First-principles data

compound, symmetry, case, theory, remark, result, experimental value
Cd2ZnS2Se, I-4m2, "(100) surface, slab thickness = 4.1 Å", r²SCAN+D4, -, calculated band-gap energy 2.37 eV, -
α-tin monosulfide, Pnma, "(110) surface, slab thickness = 7.6 Å", HSEsol, -, calculated lowest direct band-gap energy E_dir 1.600 eV, "bulk SnS (alpha-SnS, orthorhombic Pnma): smallest direct gap = 1.39 eV (single crystal, 27 K, spectroscopic ellipsometry)"
silica (SiO2), Ima2, "neutral silicon monovacancy (V(Si)), 36-atom supercell, Si-rich conditions", r²SCAN+D3(BJ), doubtful: it includes the strain energy of another functional's geometry, energy of formation 16.93 eV, -
PtCu2, I4/mmm, "(001) surface, slab thickness = 19.6 Å", GGA-PBEsol, -, electronic DOS in a window of about ±0.2 eV centered on the Fermi energy 0.399 states/eV per atom, -